Computed values

With DFT (LDA), we obtain for beta-palladium monohydride a c33 of 260 GPa, a c44 of 65.2 GPa and a c66 of 65.2 GPa.

Calculations on cubic scandium(III) fluoride [Pm-3m] with RPBE yield an ε∞ of 2.21.

With PBE0, we obtain for TiFe [Pm-3m] a Ti spin moment of 1.36 μB and a Fe spin moment of 2.74 μB.

With HSEsol, we obtain for orthorhombic perovskite samarium scandium oxide a c33 of 315 GPa, a c44 of 91.9 GPa and a c66 of 114 GPa.

Calculations on spinel zinc gallium oxide [Fd-3m] with DFT (PBEsol) yield an atomic volume of 10.4 A^3/atom.

Calculations on rock-salt NaBr [Fm-3m] (on the r2SCAN+rVV10 structure) with HISS yield a computed band gap of 6.07 eV. In experiments on it, the band gap is 7.5 eV (NaCl structure, approximate value).

With G0W0@PBE, we obtain for demicheleite-(Br) (bismuth thiobromide) (on the r2SCAN+rVV10 structure) a computed smallest direct gap of 2.83 eV. When BiSBr (Pnma) is measured, the smallest direct gap is 2.03 eV (film, photothermal deflection spectroscopy).

Calculations on vacancy-ordered double perovskite cesium hexabromotellurate(IV) [Fm-3m] with HSE06, corrected for spin-orbit coupling yield an E_form of -1.16 eV/atom.

Calculations on MAX-phase GaTi2N with DFT (LDA) yield a bulk modulus of 183 GPa. Experimentally, it has a bulk modulus of 189 GPa (anvil cell compression).

With rVV10, we obtain for antifluorite sodium monosulfide [Fm-3m] a lattice parameter a of 6.520 Å. In the lab, it shows a = 6.53 Å (fluorite, X-ray diffraction).

With BLYP, we obtain for orthorhombic disilver tungstate [Pnn2] an atomic volume of 15.5 A^3/atom.

Calculations on AlB2-type scandium diboride [P6/mmm] with rVV10 yield an E_form of -0.80 eV/atom. Experimentally, ScB2 (P6/mmm) has a formation enthalpy of -307 kJ/mol (298 K, solute-solvent drop calorimetry).

With G0W0@HSE06, we obtain for CsAg5Te3 [P42/mnm] (on the r2SCAN+rVV10 structure) a computed smallest direct gap of 0.72 eV.

With vdW-DF3-opt2, we obtain for orthorhombic SnGaKSe4 [I222] an atomic volume of 30.3 A^3/atom.

With HSEsol, we obtain for CrB-type niobium monoboride a lattice parameter a of 3.263 Å, a lattice parameter b of 8.660 Å and a c-axis lattice parameter of 3.146 Å. In experiments on it, a = 3.298, b = 8.724, c = 3.166 Å (diffraction, on the paper's own axes).

With mBJ, we obtain for 2H-molybdenum(IV) selenide (on the r2SCAN+rVV10 structure) a computed band gap of 1.07 eV. In the lab, MoSe2 (P63/mmc) shows a band gap of 1.1 eV (2H, bulk, indirect).

Calculations on CuSCN [Pbca] with vdW-DF2 yield a lattice parameter a of 6.889 Å, a lattice parameter b of 11.224 Å and a c-axis lattice parameter of 7.497 Å. When CuSCN (Pbca) is measured, a = 6.662, b = 10.994, c = 7.224 Å (diffraction, on the paper's own axes).

Calculations on B4C [Cm] with rev-vdW-DF2 yield an E_form of -0.12 eV/atom. In the lab, B4C (R-3m) shows a formation enthalpy of -71.58 kJ/mol (298 K).

Calculations on zinc-blende ZnTe (on the r2SCAN+rVV10 structure) with r²SCAN+rVV10 with independent particles and r²SCAN+rVV10's gap, where absorption reaches 1 per μm yield a computed optical (excitonic) gap of 1.88 eV. Experimentally, it has a band gap of 2.26 eV (298 K).

With DFT (PBE), we obtain for brown phase CuNd2BaO5 a lattice parameter a of 6.764 Å and a c-axis lattice parameter of 5.874 Å. When it is measured, a = 6.695, c = 5.819 Å (diffraction).

Calculations on orthorhombic Fe4O5 [Cmcm] with HSE06+D3 (remark: D3 may have made this false) yield an E_form of -1.61 eV/atom.

With QSGW with the vertex, we obtain for cubic strontium difluoride (on the r2SCAN structure) a computed smallest direct gap of 12.37 eV.

Calculations on rhombohedral dithallium oxide [R-3m] with rev-vdW-DF2 yield a computed smallest direct gap of 0.57 eV.

Calculations on ThRh3 [Pm-3m] with SCAN yield a lattice parameter a of 4.083 Å. When it is measured, a = 4.139 Å (Cu3Au type).